Computed values

When triclinic C₅H₄N₂O₃Se₂ (space group P1̄, No. 2) (at p = 6 GPa) is calculated with r2SCAN+rVV10, the calculated smallest valence-to-conduction band gap at the same k-point is 2.087 eV.

When tetragonal WPd₃Cu₂ (space group P4/mmm, No. 123) ((001) in-plane biaxial strain of -1%) is calculated with PBEsol, the average volume per atom is 14 Å3/atom.

We ran PBEsol on rhombohedral BaSrTl₂I₆ (space group R3, No. 146) and found that its v_t (polycrystal) is 0.764 km s⁻¹ and its θ_D^el is 71.25 K.

When trigonal BaRhO₆I (space group P312, No. 149) is calculated with RPA@r2SCAN, the formation energy is -1.3 eV per atom.

We ran LDA on cubic CsLiLaRuO₆ (space group F4̄3m, No. 216) and found that its density of electronic states g(E) within roughly 0.2 eV on either side of the Fermi level is 0.509 states/eV per atom.

We ran PBEsol on monoclinic Lu₂ScAlO₆ (space group C2/m, No. 12) (+3% [010] uniaxial strain) and found that its directional harmonic mean hole mass ⟨1/m_h*⟩⁻¹ is 1.323 m_0, its energy difference ΔE with respect to the unstrained lattice is 7.635 meV atom⁻¹ and its uniaxial stress σ (positive in tension) is 7.393 GPa.

When corundum-type Mg₄Ta₂O₉ (space group P3̄c1, No. 165) is calculated with MACE-MPA-0 (machine-learned potential), the average volume per atom is 11 Å3/atom. When it is measured, the volume is 10.82 Å³/atom (diffraction).

When Nb4Ta3Mo2 (space group P-3m1) is calculated with HSE06 (remark: without LO-TO splitting), the highest phonon wavenumber at q = 0 (without LO–TO splitting) is 218 cm^-1.

We ran PET-OMat-S (machine-learned potential) on trigonal ZrMoSiC₃ (space group P3m1, No. 156) and found that its Hill shear modulus is 49.45 GPa, its E_VRH is 135.2 GPa, its elastic stiffness coefficient c11 is 263.8 GPa, its elastic stiffness coefficient c12 is 155.9 GPa, its elastic stiffness coefficient c13 is 119.5 GPa and its elastic stiffness coefficient c33 is 220.4 GPa.

When orthorhombic MgV₂O₄ (space group Cmcm, No. 63) is calculated with PET-OMat-S (machine-learned potential) (remark: not the ground state), the average volume per atom is 10 Å3/atom. Experimentally, MgV2O4 (Fd-3m) has a volume of 10.66 Å³/atom (diffraction).

We ran r²SCAN on beta-brass (CuZn) and found that its average volume per atom is 13 Å3/atom. When it is measured, the volume is 12.77 Å³/atom (diffraction).

We ran r²SCAN on hexagonal VMoN₂ (space group P6̄m2, No. 187) and found that its ρ_calc is 7.803 g/cc, its average nearest-neighbor distance ⟨d_NN⟩ is 2.103 Å, its a is 2.808 Å, its lattice parameter c is 5.450 Å and its avg. NN distance at the V site (6 neighbors) is 2.087 Å.

We ran B3LYP on tetragonal sodium lanthanum titanate (space group P4/mmm, No. 123) (at p = 2.5 GPa) and found that its calculated smallest valence-to-conduction band gap at the same k-point is 3.947 eV.

When rhombohedral Pb₄SSe₂Te (space group R3m, No. 160) (R3m-ordered, unlike-pair fraction 30%) is calculated with LDA (remark: doubtful: it includes the strain energy of another functional's geometry), the formation energy is -0.5 eV per atom.

We ran PBEsol on monoclinic HgAsP (space group C2, No. 5) (-1.2% [010] uniaxial strain) and found that its average volume per atom is 21 Å3/atom.

We ran SevenNet-0 (machine-learned potential) on tetragonal LaScAl₂O₆ (space group P4/mmm, No. 123) (remark: without LO-TO splitting) and found that its highest phonon wavenumber at q = 0 (without LO–TO splitting) is 797 cm^-1.